formula	space group	case	experiment	theory	remark	volume [Å³ per atom]
LiCuBi	F-43m	-	-	vdW-DF-cx	-	21.0
TiVW2N2	C2221	(001) in-plane biaxial strain of -2%	-	DFT (LDA)	-	10.9
CdZnSnO4	Imma	-	-	DFT-PBEsol	-	12.8
Zr2HfTaGe4	Pmmm	(010) in-plane biaxial strain of +1%	-	DFT-PBE	-	18.8
WMoTe4	P-6m2	+3% biaxial strain in the (0001) plane	-	rev-vdW-DF2	-	26.8
Ta3V7Ge6	P-62m	-	-	DFT-PBE	-	15.0
ordered PbS0.5Se0.5	R-3m	at 4.5 GPa	-	DFT-PBE	-	26.4
TaWAl10	P312	+1.2% uniaxial strain along [11-20]	-	EAM (force field)	-	16.9
Sc2BN3	P-3m1	-	-	DFT-PBE	-	9.5
ordered Ge0.5Si0.5O2	I41md	-	-	PET-MAD-S 1.6+D3(BJ) (machine-learned potential)	-	8.5
CO2	P3221	-	CO2 (Pa-3): volume 14.82 Å³/atom (150 K, diffraction)	SevenNet-l3i5+D3(BJ) (machine-learned potential)	-	7.5
BiSbTe	P3m1	+3% uniaxial strain along [1-100]	-	DFT-PBEsol	-	32.5
GeSi2N4	Cc	(001) in-plane biaxial strain of -1%	-	GFN1-xTB (tight binding)	-	10.7
W3MoGeSi7	Pmm2	-	-	DFT-PBEsol	-	13.5
CdSn3O4	Cm	-	-	PW91	-	17.6
YScGa2O6	P-3m1	(10-10) in-plane biaxial strain of -1.5%	-	DFT-PBEsol	-	11.5
HfSnTe2Se2	C2	-1.5% uniaxial strain along [100]	-	PET-MAD-S 1.6+D3(BJ) (machine-learned potential)	-	34.3
In3BN4	P3m1	-	-	DFT-PBEsol	-	13.1
ordered SnS0.5Se1.5	P3m1	-	-	PET-OMat-S+D3(BJ) (machine-learned potential)	-	24.8
Na2CaOF2	P4/mmm	-	-	DFT-PBEsol	-	16.4
GaAl2PAs2	P3m1	+2.25% biaxial strain in the (0001) plane	-	CHGNet 0.3.0+D3(BJ) (machine-learned potential)	-	21.9
MgHgSeTe	Pmm2	-	-	r²SCAN+D3(BJ)	-	30.6
ordered RbI0.5Br0.5	P4/mmm	-	-	SevenNet-0 (machine-learned potential)	-	41.0
FeS	P4/nmm	-	volume 17.03 Å³/atom (298 K, diffraction)	DFT-PBE	not the ground state	15.5
YFeO3	P63/mmc	-	YFeO3 (Pnma): volume 11.19 Å³/atom (diffraction)	DFT (r2SCAN)	not the ground state	12.6
HfTiC2O8	I-4m2	at 1.5 GPa	-	DFT-PBEsol	-	8.7
FeMn2SO7	Cm	-	-	PBE+U	-	12.7
NiCu3	Cmme	-	-	EAM (force field)	doubtful: it relaxed to a cell whose proportions differ from the given one's by over 8%	12.2
Hf2WMoN4	C2/m	+1.2% uniaxial strain along [010]	-	DFT-PBEsol	-	10.7
Mg2CaHgO4	R3m	-	-	PBE+D3(BJ)	-	11.7
InGa3Al2Sb6	P3m1	-	-	DFT (LDA)	-	29.0
Hf2Rh	I4/mcm	-	-	BLYP	-	20.3